Calculated properties

| Crystal | Space group | System | Functional | Remark | Result | measured |
|---|---|---|---|---|---|---|
| Ru$_{3}$NbO$_{8}$ | C2/m | biaxially strained by -1% in the (001) plane | DFT-r2SCAN | - | unit-cell parameter a 9.119 Å; b-axis length 6.059 Å; lattice parameter c 4.687 Å; calculated density 6.723 g/cc; mean distance to the closest neighbouring atom 1.965 Å; shortest Nb–neighbor distance in the first coordination shell 1.982 Å | - |
| cubic TaCsO$_{3}$ | - | - | r2SCAN+SOC | - | volume 13.9 Å³ per atom | - |
| Ru3PtAl4 | R-3m | +1.5% biaxial strain in the (0001) plane | DFT-r2SCAN | - | volume 13.6 Å³ per atom | - |
| InGaAs2 | P3m1 | - | DFT-r2SCAN | without LO-TO splitting | highest Γ-point phonon frequency 246 cm-1 | - |
| monoclinic ZrO2 | P21/c | +1.5% shear strain between [010] and [100] | rigid-ion Morse (force field) | - | strain energy E$_{s}$ 1.423 meV per atom; shearing stress (τ) 2.573 GPa | - |
| Ta$_{2}$Te$_{3}$ | C2/m | uniaxially strained by -1% along [010] | r2SCAN+D3(BJ) | - | density of electronic states g(E) within roughly 0.2 eV on either side of the Fermi level 0.380 states/eV per atom; strain energy E$_{s}$ 1.197 meV per atom; σ$_{uniaxial}$ (tensile > 0) -1.117 GPa | - |
| C$_{6}$H$_{4}$BrNO | P2$_{1}$ | pressurized to 2 GPa | r2SCAN+D3(BJ) | - | b-axis length 3.690 Å; calculated density 2.303 g/cc; mean distance to the closest neighbouring atom 1.211 Å; shortest Br–neighbor distance in the first coordination shell 1.888 Å; longest Br–neighbour distance in the first coordination sphere 1.888 Å; ΔV/V -13.05 % | C6H4BrNO (P21): a = 6.436, b = 3.837, c = 12.878 Å (single crystal, 100 K, single-crystal diffraction, on the paper's own axes) |
| PbNiCl$_{6}$ | R$\bar{3}$ | - | DFT-HSE06 | - | volume 24.9 Å³ per atom | - |
| Cr$_{4}$Mo$_{2}$V$_{3}$ | P$\bar{3}$m1 | pressurized to 5 GPa | DFT-r2SCAN | - | ΔV/V -1.885 % | - |
| PtNiF$_{6}$ | R$\bar{3}$ | - | PBEsol+U | - | maximum site-projected spin moment 1.849 μ_B | - |
| SnTe | Pm$\bar{3}$m | - | DFT-HSE06 | - | density of electronic states g(E) within roughly 0.2 eV on either side of the Fermi level 0.545 states/eV per atom; average electron speed at the Fermi level 8.520 10⁵ m/s | - |
| SnCuO2 | P21/m | - | DFT-PBEsol | - | volume 13.0 Å³ per atom | - |